DFT results

crystal, symmetry, case, theory, volume [Å³ per atom], observed
Ru2FeSn, Fm-3m, -, GGA-PBEsol, 14.5, volume = 14.91 Å³/atom (diffraction)
Li₂MnGaO₄, C2, -, PBE+U, 9.4, -
TiTaVSi6, P2, -3% biaxial strain in the (001) plane, SCAN, 13.0, -
ordered W₀.₅Mo₀.₅Ru₃, P6̄m2, -, MACE-MPA-0 (machine-learned potential), 14.5, -
CuInO₂ (copper indium oxide), P3m1, -, GGA-PBE, 14.4, CuInO2 (R-3m): volume = 13.60 Å³/atom (diffraction)
MgSnO₃ (magnesium metastannate), R3m, -, rev-vdW-DF2, 14.0, -
ordered Hf₀.₇₅Zr₀.₂₅O₂, P4̄2m, -2% uniaxial strain parallel to [001], LDA, 10.4, -
NbW₂ReSe₈, P3m1, -, PBE+D3(BJ), 20.0, -
Sr₂IrVO₆, I4/m, (110)-plane biaxial strain: +3%, PET-OMAD-S+D3(BJ) (machine-learned potential), 11.8, -
PbZnSSe, P3m1, -3% uniaxial strain parallel to [0001], rev-vdW-DF2, 23.8, -
zinc-blende gallium(III) phosphide, -, (001)-plane biaxial strain: +2.4%, MACE-MPA-0 (machine-learned potential), 21.3, unstrained GaP (F-43m): volume = 20.24 Å³/atom (diffraction)
CdHg₂S₃, Cm, -, PET-OMAD-S (machine-learned potential), 25.1, -